Simulation summary

With DFT-PBEsol, we obtain for Sn2S3Se (space group Ima2) (+1% biaxial strain in the (001) plane) a strain energy per atom of 1.172 meV/atom and a half-trace of the in-plane stress tensor (compression negative) of 0.835 GPa.
With SevenNet-l3i5 (machine-learned potential), we obtain for MgCd3O4 (space group Cm) an atomic volume of 16 Å^3/atom.
With PET-OMat-S (machine-learned potential), we obtain for Mn3TeO6 (trimanganese tellurate) (space group R-3) (remark: not the ground state) an atomic volume of 13 Å^3/atom. As measured, Mn3TeO6 (R-3) has a volume of 12.11 Å³/atom (293 K, diffraction).
With DFT-PBEsol, we obtain for Ru2Si (space group Pnma) (+1% equibiaxial strain in (100)) a DOS near EF (about ±0.4 eV) of 0.794 states/eV per atom, a strain energy per atom of 4.075 meV/atom and a half-trace of the in-plane stress tensor (compression negative) of 4.962 GPa.
With vdW-DF-cx, we obtain for Sn8PdRu (space group I-4c2) a formation enthalpy of -0.2 eV/atom.
Calculations on NbSiC2 (space group P3m1) (ε_[1-100] = -0.75%, uniaxial) with DFT-PBE yield a theoretical VBM–CBM gap of 0.0 eV.
With DFT-PBE, we obtain for Bi3Sb (space group Cm) (ε = +2.25% along [100], all other strain components zero) (remark: doubtful) a DOS near EF (about ±0.2 eV) of 0.097 states/eV per atom.
Calculations on D022 tantalum trialuminide (space group I4/mmm) (ε = +2% along [110], all other strain components zero) with DFT (LDA) yield a DOS near EF (about ±0.2 eV) of 0.152 states/eV per atom, an average vF of 3.393 10⁵ m/s, a strain energy per atom of 6.182 meV/atom and a stress along the uniaxial loading direction (positive for tension) of 6.193 GPa.
Calculations on TiCoSi (space group Pnma) with DFT-PBEsol yield a lattice parameter a of 6.056 Å, a lattice parameter b of 3.675 Å, a c-axis lattice parameter of 6.812 Å, a density of 5.910 g/cm³ and an average nearest-neighbour interatomic distance of 2.369 Å. Experimentally, TiCoSi (Pnma) has a = 6.1 Å (powder, Guinier X-ray diffraction, on the paper's own axes).
With rigid-ion Morse (force field), we obtain for ordered Mg0.25Zn0.75O (space group P3m1) (-0.5% equibiaxial strain in (11-20)) an atomic volume of 12 Å^3/atom.
Calculations on AgFeO2 (silver iron oxide) (space group R-3m) with DFT-PBE yield a DOS near EF (about ±0.2 eV) of 0.851 states/eV per atom, an average vF of 1.156 10⁵ m/s, a near-EF spin polarization of -91.01 % and a largest atomic spin magnetic moment of 0.961 Bohr magnetons.
With MACE-MPA-0 (machine-learned potential), we obtain for ordered NiSi0.5Ge0.5 (space group Pmc2_1) (ε_[010] = -1.5%, uniaxial) an atomic volume of 13 Å^3/atom.
Calculations on ordered ReSe1.5Te0.5 (space group P3m1) (under an applied pressure of 4 GPa) with rev-vdW-DF2 yield a lattice parameter a of 3.263 Å, a c-axis lattice parameter of 12.78 Å, a density of 10.38 g/cm³, an average nearest-neighbour interatomic distance of 2.554 Å and an average Re-site bond length (6 nearest neighbors) of 2.576 Å.
Calculations on Al3CuPr (space group I4mm) with DFT-PBEsol yield a magnetization M of 0.4 μ_B/atom.
With rev-vdW-DF2, we obtain for B6N5P (space group P-62m) a lattice parameter a of 4.573 Å, a c-axis lattice parameter of 6.660 Å, a density of 2.284 g/cm³ and an average nearest-neighbour interatomic distance of 1.500 Å.
With HSE06@PBE, we obtain for Ga4NPAs2 (space group I-4) (+2% equibiaxial strain in (001)) a theoretical VBM–CBM gap of 1.0 eV.